{"formula": "hafnium tungsten telluride (HfWTe)", "sg": "No. 129", "xc": "r2SCAN, intrinsic part, bands filled at 300 K", "spin Hall conductivity σ_SH from the r2SCAN meta-GGA [ħ/e S/cm]": -51, "unconventional spin Hall conductivity (r²SCAN, spin polarisation along the spin flow) [ħ/e S/cm]": 106}
{"formula": "V₃BN", "sg": "No. 63", "case": "spin-orbit: if heavy", "xc": "linear response in r2SCAN", "electron-phonon coupling constant": 0.40}
{"formula": "SnWO₄ (tin(II) tungstate)", "sg": "No. 14", "xc": "r²SCAN", "bulk modulus K [GPa]": 47, "measured": "SnWO4 (Pnna): bulk modulus 73.6 GPa (synchrotron powder XRD in a diamond-anvil cell)"}
{"formula": "Sb2Se2S", "sg": "R-3m", "xc": "HSE", "calculated bandgap [eV]": 0.31, "measured": "Sb2Se2S (alloy, Pnma): band gap 1.25 eV (nanostructure, optical absorption)"}
{"formula": "RuC₂O₂F₂", "sg": "No. 64", "xc": "optB86b-vdW", "average volume per atom [Å^3/atom]": 16.1}
{"formula": "Pb₂GeO₆", "sg": "No. 150", "xc": "r²SCAN", "total magnetic moment per atom [μ_B/atom]": 0.00}
{"formula": "rubidium thorium selenide (Rb₂ThSe₃)", "sg": "No. 12", "xc": "the Bethe-Salpeter equation (on r2SCAN's bands)", "BSE binding energy of the lowest singlet exciton [eV]": 0.586, "splitting between the lowest singlet and the lowest bright exciton [meV]": 0.000, "E(first non-dark singlet) − E(S_1) [meV]": 0.000, "total oscillator strength of the first bright excitonic transition [per nm³]": 0.30, "oscillator strength of the first bright exciton along its strongest polarization direction [per nm³]": 0.9, "exciton singlet–triplet splitting [meV]": 233.3}
{"formula": "intermetallic ZrAuTl", "sg": "No. 216", "case": "temperature: 300", "xc": "Boltzmann equation in the hybrid HSE06", "mean phonon thermal conductivity at 300 K from Boltzmann transport with the HSE06 hybrid functional [W m⁻¹ K⁻¹]": 9.48, "HSE06-BTE phonon thermal conductivity at 300 K, minimised over all directions [W m⁻¹ K⁻¹]": 9.48, "ratio of maximum to minimum directional lattice thermal conductivity at 300 K from the Boltzmann transport equation with HSE06": 1.00, "avg. phonon linewidth/frequency (300 K, BTE, HSE06) [%]": 0.80, "proportion of lattice thermal conductivity due to interband phonon tunnelling at 300 K (Boltzmann transport, HSE06) [%]": 1.00}